First-principles data

Compound & Space group & System & Method & Result & observed \\
\hline
Sr2LuNbO6 & P21/c & electrons & r2SCAN+SOC & thermoelectric power at room temperature and a carrier density of 1e+18 cm⁻³ -540 μV K⁻¹; thermoelectric power at room temperature and a carrier density of 1e+19 cm⁻³ -349 μV K⁻¹; thermoelectric power at room temperature and a carrier density of 1e+20 cm⁻³ -206 μV K⁻¹; thermoelectric power at room temperature and a carrier density of 1e+21 cm⁻³ -102 μV K⁻¹ & - \\
tetragonal TiZr$_{3}$Ba$_{4}$O$_{12}$ & I4mm & conduction electrons & HSE06+SOC & thermoelectric power at room temperature and a carrier density of 1e+18 cm⁻³ -537 μV K⁻¹; thermoelectric power at room temperature and a carrier density of 1e+19 cm⁻³ -344 μV K⁻¹; thermoelectric power at room temperature and a carrier density of 1e+20 cm⁻³ -179 μV K⁻¹; thermoelectric power at room temperature and a carrier density of 1e+21 cm⁻³ -63 μV K⁻¹ & - \\
Ag2TiTeO6 & R3 & electrons & HSE06+SOC & thermoelectric power at 900 K and a carrier density of 1e+18 cm⁻³ -575 μV K⁻¹; thermoelectric power at 900 K and a carrier density of 1e+19 cm⁻³ -379 μV K⁻¹; thermoelectric power at 900 K and a carrier density of 1e+20 cm⁻³ -198 μV K⁻¹; thermoelectric power at 900 K and a carrier density of 1e+21 cm⁻³ -64 μV K⁻¹ & - \\
orthorhombic TiHf$_{3}$Ba$_{4}$O$_{12}$ & Amm2 & - & DFT (r2SCAN) & NLO coefficient d$_{powder}$ 2.12 pm/V; largest second-harmonic generation d coefficient for all-parallel polarisations 3.46 pm/V; Miller coefficient 0.050 pm/V & - \\
orthorhombic Sr$_{3}$GeS$_{4}$ & Pmn2$_{1}$ & conduction electrons & r2SCAN+SOC & thermoelectric power at 900 K and a carrier density of 1e+18 cm⁻³ -631 μV K⁻¹; thermoelectric power at 900 K and a carrier density of 1e+19 cm⁻³ -433 μV K⁻¹; thermoelectric power at 900 K and a carrier density of 1e+20 cm⁻³ -242 μV K⁻¹; thermoelectric power at 900 K and a carrier density of 1e+21 cm⁻³ -109 μV K⁻¹ & - \\
tetragonal Ca$_{2}$SrSbN & P4/mmm & - & DFT (r2SCAN) & one-dimensional rms displacement of Sr atoms at 298 K 0.093 angstrom; one-dimensional rms displacement of Ca atoms at 298 K 0.109 angstrom; one-dimensional rms displacement of Sb atoms at 298 K 0.095 angstrom; one-dimensional rms displacement of N atoms at 298 K 0.083 angstrom & - \\
Al(SO$_{4}$)F & C2/c & at 300 K & DFT (r2SCAN) & κ$_{ph}$ ∥ a 7.3 W/m·K; b-axis lattice thermal conductivity 7.1 W/m·K; lattice part of the thermal conductivity along c 8.5 W/m·K & - \\
MgAlCrO4 & Imma & at 600 K & r2SCAN+U & κ$_{ph}$ ∥ a 16 W/m·K; b-axis lattice thermal conductivity 18 W/m·K; lattice part of the thermal conductivity along c 18 W/m·K & - \\
monoclinic RuLaSi$_{2}$ & P2$_{1}$/m & - & DFT (r2SCAN) & ħΩ_p 3.5 eV; Fermi velocity v$_{F}$ (rms) 0.42 ×10⁶ m/s; density of states at the Fermi level for both spins 0.48 per eV per atom; Eliashberg coupling constant λ 0.54; λ$_{tr}$ 0.51; phonon energy at which the cumulative transport electron-phonon coupling reaches half its total 17 meV & - \\
trigonal Na$_{2}$GeTeO$_{6}$ & P$\bar{3}$1c & - & DFT (r2SCAN) & V/N 12 Å^3/atom & volume 11.96 Å³/atom (diffraction) \\
monoclinic Pb$_{2}$SeO$_{4}$F$_{2}$ & C2/c & - & DFT (r2SCAN) & static k value 28 & - \\
Sr2MnTaO6 & P21/c & - & r2SCAN+U & one-dimensional rms displacement of Sr atoms at 298 K 0.086 angstrom; one-dimensional rms displacement of Mn atoms at 298 K 0.061 angstrom; one-dimensional rms displacement of Ta atoms at 298 K 0.055 angstrom; one-dimensional rms displacement of O atoms at 298 K 0.091 angstrom & - \\